Computed values

HfZr₂MoC₂N₂ in Pm, #6, (2+2) SL by DFT-r2SCAN → crystallographic density D_x 8.548 g/cm^3, average nearest-neighbor distance 2.245 angstrom, lattice parameter a 5.534 angstrom, cell parameter along the b axis 3.194 angstrom, c-axis lattice parameter 11.19 angstrom, β angle of the conventional unit cell 90.68 deg
Si, 2D form by rev-vdW-DF2 → work function Φ 4.70 eV
cubic CsGeBr3 in Pm-3m by PET-MAD-S 1.6 (machine-learned potential) → mean atomic volume 34.0 A^3/atom
CaCdCl₄ in C2/m, #12 by PBE+D3(BJ) → mean atomic volume 26.0 A^3/atom
Ga₂PAs in Cm, #8 by DFT-PBEsol → lattice parameter a 14.55 angstrom, cell parameter along the b axis 3.912 angstrom, c-axis lattice parameter 6.768 angstrom, crystallographic density D_x 4.778 g/cm^3, average nearest-neighbor distance 2.380 angstrom, β angle of the conventional unit cell 117.7 deg
FeCoPt₃PdNi₂ in Pmm2, #25, (1+1) SL by DFT-PBE → magnetization M 1.00 μ_B/atom
NaLiAl₂S₄ in P3m1, #156, (3+3) SL by DFT-PBE → mean atomic volume 22.0 A^3/atom
CoBr₂, 2D form by LDA+U → ionisation energy 6.65 eV
WSeTe, 2D form, bilayer, 180° twist, Se on top of Te by PBE+D3(BJ) → interlayer binding energy of the bilayer 0.392 J m-2
Zn4S2TeSe in P-4m2, 1 + 1 superlattice by DFT-PBE → modulus of rigidity (Hill average) 28.07 GPa, aggregate Young's modulus Y (VRH) 72.53 GPa, elastic tensor component C11 104.9 GPa, elastic tensor component C12 25.53 GPa, elastic tensor component C13 45.60 GPa, elastic tensor component C33 79.43 GPa
NaAgO in P4/nmm, #129, (1+1) SL by DFT-PBEsol → mean atomic volume 14.5 A^3/atom [lab value: NaAgO (I-4m2): volume = 17.37 Å³/atom (diffraction)]
HfMoC₂ in P-3m1, #164 by DFT (LDA) → electronic density of states near the Fermi level (within about 0.4 eV) 0.423 states/eV per atom
TcNi in P4/nmm, #129, (2+2) SL by PET-OMat-S (machine-learned potential) → mean atomic volume 12.6 A^3/atom
GeC in P-6m2, #187 by LDA (VWN) → computed energy band gap 1.32 eV
HfSnS2Se2 in P3m1 by DFT-PBEsol → computed energy band gap 0.49 eV
ScInGaAlO₆ in R3, #146, (1+1) SL by WC → electron effective mass m* 0.35 m_e